Formula  Space group  Functional  Remark  Result  experiment
NaPbI3  R3c  r2SCAN meta-GGA  -  ε_∞ (r2SCAN) 4.89  -
KAuTe  Pmma  r2SCAN meta-GGA  -  cell volume per atom 36.5 Å3/atom  KAuTe (P63/mmc): volume = 30.36 Å³/atom (diffraction)
Cs3PbBr5  C2/c  r2SCAN+rVV10  -  magnetization M 0.00 μB/atom  -
PdCuAu  P4/mmm  r2SCAN meta-GGA  the crystal is unstable  energy released upon reaction with solid S 0.94 eV atom⁻¹  -